Computed values

Q: What does mTASK give for Ba<sub>2</sub>MnO<sub>3</sub> (C2/c) (remark: not the ground state)?
A: The largest local spin magnetic moment μ<sub>spin</sub> is 4.512 Bohr magnetons.

Q: What does AM05 give for Y15RuO24 (R-3)?
A: The largest local spin magnetic moment μ<sub>spin</sub> is 0.813 Bohr magnetons.

Task: estimate the r2SCAN+D3(BJ) result for the (11-20) surface of SrRhF6 (R-3m) (10.8 Å film) (remark: doubtful: the smearing may have much effect on the result).
Answer: largest local spin magnetic moment μ<sub>spin</sub> 0.664 Bohr magnetons

Task: estimate the PBEsol result for HfV<sub>2</sub>MoO<sub>6</sub> (R3).
Answer: largest local spin magnetic moment μ<sub>spin</sub> 1.701 Bohr magnetons

Q: What does AM05 give for SrFeRuO<sub>6</sub> (P312)?
A: The largest local spin magnetic moment μ<sub>spin</sub> is 1.820 Bohr magnetons.

Q: What does PBEsol+U give for EuFCl (P4/nmm)?
A: The largest local spin magnetic moment μ<sub>spin</sub> is 6.745 Bohr magnetons.

Q: What does TASK give for Ba<sub>3</sub>MnGe<sub>2</sub>O<sub>8</sub> (P-3m1)?
A: The largest local spin magnetic moment μ<sub>spin</sub> is 4.630 Bohr magnetons.

Q: What does HSE06 give for the (11-20) surface of Rb<sub>2</sub>RhF<sub>6</sub> (P-3m1) (film 8.8 angstroms in thickness)?
A: The largest local spin magnetic moment μ<sub>spin</sub> is 0.702 Bohr magnetons.

Task: estimate the r2SCAN result for Cl replacing O (ClO) in Ra<sub>2</sub>FeTaO<sub>6</sub> (Fm-3m) (1-in-24 replacement) (remark: not the ground state; doubtful: the run may have ended in a false, metastable or unconverged electronic or spin state).
Answer: largest local spin magnetic moment μ<sub>spin</sub> 3.917 Bohr magnetons

Q: What does DD-RSH-CAM give for Ge replacing B (GeB) (site 1 of 2) in YAB (YAl<sub>3</sub>B<sub>4</sub>O<sub>12</sub>) (R32) (1-in-8 replacement) (remark: doubtful: differences from other cells or methods may come from unequal k-meshes, smearings or other settings)?
A: The largest local spin magnetic moment μ<sub>spin</sub> is 0.388 Bohr magnetons.

Task: estimate the N12 result for ScCoCuIn (F-43m) (remark: doubtful).
Answer: largest local spin magnetic moment μ<sub>spin</sub> 0.129 Bohr magnetons

Q: What does HSE06 give for Cr replacing Cu (CrCu) in MgCu<sub>2</sub>O<sub>3</sub> (Pmmn) (1-in-16 replacement)?
A: The largest local spin magnetic moment μ<sub>spin</sub> is 2.591 Bohr magnetons.

Q: What does r2SCAN give for Cs<sub>2</sub>KCrBr<sub>6</sub> (Fm-3m)?
A: The largest local spin magnetic moment μ<sub>spin</sub> is 2.948 Bohr magnetons.

Q: What does MS1 give for M-type gadolinium tantalate?
A: The largest local spin magnetic moment μ<sub>spin</sub> is 6.820 Bohr magnetons.

Task: estimate the r2SCAN result for Pb<sub>3</sub>Mn<sub>3</sub>P<sub>2</sub>TeO<sub>14</sub> (P321) (remark: not the ground state).
Answer: largest local spin magnetic moment μ<sub>spin</sub> 4.208 Bohr magnetons

Q: What does r2SCAN+rVV10 give for MnC₂N₂S₂ (P-1, #2)?
A: The largest local spin magnetic moment μ<sub>spin</sub> is 4.399 Bohr magnetons.
As measured, MnC2N2S2 (C2/m) has an ordered moment of 4.02 μB (for Mn, at 1.5 K, by neutron diffraction, on a powder).

Q: What does HSEsol give for Cd substituting for Ni in BiNiF6 (R-3) (1 in 4) (remark: doubtful: the cells may differ in a second way, such as a distortion that only some of them made, so their differences needn't come from the stated change)?
A: The largest local spin magnetic moment μ<sub>spin</sub> is 0.891 Bohr magnetons.

Q: What does HSE06 give for the (110) surface of K<sub>2</sub>PuCl<sub>6</sub> (C2/m) (film 11.7 angstroms in thickness)?
A: The largest local spin magnetic moment μ<sub>spin</sub> is 4.249 Bohr magnetons.

Q: What does v2-sregTM give for a 2D slab of FePd<sub>2</sub>O<sub>6</sub> (P-31m) (1 ML)?
A: The largest local spin magnetic moment μ<sub>spin</sub> is 1.776 Bohr magnetons.

Task: estimate the PBEsol result for Sr<sub>2</sub>CuCrO<sub>3</sub>S (P4/nmm).
Answer: largest local spin magnetic moment μ<sub>spin</sub> 2.335 Bohr magnetons

Q: What does PBEsol give for a (10-10) film of Rb2LiCrI6 (about 14 Å thick (on the ordered crystal's own axes), with Cl for the outermost I)?
A: The largest local spin magnetic moment μ<sub>spin</sub> is 2.847 Bohr magnetons.

Task: estimate the r2SCAN result for K₅CoSeO₂ (P4/mmm, #123).
Answer: largest local spin magnetic moment μ<sub>spin</sub> 1.754 Bohr magnetons

Task: estimate the HISS result for helvine (Be<sub>3</sub>Mn<sub>4</sub>Si<sub>3</sub>O<sub>12</sub>S) (remark: not the ground state).
Answer: largest local spin magnetic moment μ<sub>spin</sub> 4.356 Bohr magnetons

Q: What does mBEEF give for neutral He in an interstitial position (He<sub>i</sub>) in KAgRuF<sub>6</sub> (P312) (periodic cell with 27 atoms) (remark: doubtful: the cells may differ in a second way, such as a distortion that only some of them made, so their differences needn't come from the stated change)?
A: The largest local spin magnetic moment μ<sub>spin</sub> is 1.621 Bohr magnetons.

Task: estimate the PBEsol result for a (100) film of KMnF3 (about 9 Å thick) (remark: not the ground state).
Answer: largest local spin magnetic moment μ<sub>spin</sub> 4.338 Bohr magnetons

Task: estimate the PBEsol result for PrNi2In (Pmma).
Answer: largest local spin magnetic moment μ<sub>spin</sub> 1.859 Bohr magnetons

Q: What does HSE06 give for tetragonal PbVO<sub>3</sub>?
A: The largest local spin magnetic moment μ<sub>spin</sub> is 1.004 Bohr magnetons.

Q: What does LDA give for K<sub>2</sub>NaMnCl<sub>6</sub> (I4/m)?
A: The largest local spin magnetic moment μ<sub>spin</sub> is 3.910 Bohr magnetons.

Task: estimate the r2SCAN result for vanadium replacing Ti in tetragonal perovskite PTO (V doping level: 8.33%) (remark: doubtful: differences from other cells or methods may come from unequal k-meshes, smearings or other settings).
Answer: largest local spin magnetic moment μ<sub>spin</sub> 0.749 Bohr magnetons

Q: What does PBEsol+U give for scheelite-type UGeO<sub>4</sub>?
A: The largest local spin magnetic moment μ<sub>spin</sub> is 2.040 Bohr magnetons.

Q: What does r2SCAN give for KNaSmNbO5 (P4/nmm)?
A: The largest local spin magnetic moment μ<sub>spin</sub> is 5.006 Bohr magnetons.

Task: estimate the PBEsol result for Hf substituting for Ca in CaWO4 (I41/a) (10% Hf) (remark: doubtful: differences from other cells or methods may come from unequal k-meshes, smearings or other settings).
Answer: largest local spin magnetic moment μ<sub>spin</sub> 0.146 Bohr magnetons